DFT results

crystal	space group	system	method	volume [A^3/atom]	expt.
PbNb2GaSb2	P-4m2	-	mBEEF	20.4	-
La₆AsPSe₄	C2/m	-	HSE06 hybrid DFT	28.2	-
MgPb2SnS4	P2/m	+1.2% uniaxial strain along [100]	PET-OMat-S (machine-learned potential)	24.4	-
Pd9AlIn2	Immm	-	r²SCAN-L	15.9	-
PdNiBi	P6̄2m	-	HSE06 hybrid DFT	17.2	-
HfGeO₄	I4₁/a	-	BLYP	11.0	volume = 10.34 Å³/atom (diffraction)
InGaSTe₂	Cc	ε_biax = -0.5% in the (001) plane	PET-OMat-S (machine-learned potential)	32.7	-
ZrNbRu2	P4/mmm	-	r2SCAN meta-GGA	16.5	-